Calculated properties

r²SCAN run on LaYLu2O6 in Pm finished: a-axis length = 5.861 Å, unit-cell edge length b = 3.642 Å, lattice constant c = 6.524 Å, crystallographic density Dx = 8.036 g/cc, average nearest-neighbor distance ⟨dNN⟩ = 2.241 Å, β (conventional cell) = 91.06 deg
GGA-PBEsol run on monoclinic Cd4ZrCaSb4 in P2/m, -0.5% biaxial strain in the (001) plane (remark: doubtful) finished: N(E) within ~0.2 eV of EF = 0.360 states/eV per atom
GGA-PBE run on monoclinic Cr3Se4 in C2/m finished: formation energy from the elements = -0.5 eV atom⁻¹
PET-OMat-S (machine-learned potential) run on rhombohedral MoCrCN in R3m finished: C11 = 383.3 GPa, C12 = 263.4 GPa, C13 = 184.1 GPa, C33 = 310.7 GPa, C44 = -25.96 GPa
PET-OMAD-S (machine-learned potential) run on orthorhombic ZrHfSe4 in Cmmm finished: formation energy from the elements = -1.2 eV atom⁻¹
RPBE run on cubic BaCl2 in Fm-3m finished: volume = 35 A^3/atom [observed: volume = 32.95 Å³/atom (diffraction)]
GGA-PBEsol run on orthorhombic Zr2SrPbO6 in Cmmm finished: min. optical phonon freq. at Γ (imag. as negative) = -86.20 cm-1
HSE run on Ge2SbAlSe5 in P3m1 finished: computed energy gap = 0.7 eV
HSE06@PBE run on rhombohedral Y3LaO6 in R3, -1.5% biaxial strain in the (0001) plane, other dimensions held finished: computed lowest direct bandgap = 6.489 eV
GGA-PBEsol run on orthorhombic SiCO4 in C2221, -1.2% uniaxial strain along [001] finished: a-axis length = 6.274 Å, unit-cell edge length b = 6.275 Å, lattice constant c = 6.162 Å, crystallographic density Dx = 2.850 g/cc, average nearest-neighbor distance ⟨dNN⟩ = 1.426 Å, distance from silicon to the closest atom in its first coordination shell = 1.629 Å
PET-OMAD-S (machine-learned potential) run on orthorhombic Cu3Na3NAs in Pmmm finished: formation energy from the elements = 0.3 eV atom⁻¹
SevenNet-0 (machine-learned potential) run on orthorhombic Ni5CoPtMn in Pmmm finished: modulus of rigidity (Hill average) = 57.73 GPa, aggregate Young's modulus Y (VRH) = 157.4 GPa, Hill-averaged Poisson ratio = 0.363, polycrystalline longitudinal sound velocity = 5.006 km s⁻¹, aggregate shear-wave velocity VS = 2.320 km s⁻¹, elastic-constant Debye temperature TD = 343.1 K
r²SCAN run on cubic HfCaO3 finished: min. optical phonon freq. at Γ (imag. as negative) = -153.9 cm-1
GGA-PBE run on GaAl2N3 in P3m1, +1.5% biaxial strain in the (10-10) plane finished: energy difference ΔE with respect to the unstrained lattice = 5.921 meV per atom, average in-plane stress (tensile positive) = 5.619 GPa
PW91 run on orthorhombic PtIrNbW in Pmm2 (remark: doubtful: it includes the strain energy of another functional's geometry) finished: formation energy from the elements = -0.4 eV atom⁻¹
GGA-PBE run on tetragonal AlRuLa2O6 in P4/mmm, at 9 GPa finished: N(E) within ~0.2 eV of EF = 0.306 states/eV per atom, near-EF spin polarization = -15.41 %, maximum atom-resolved spin moment = 0.382 Bohr magnetons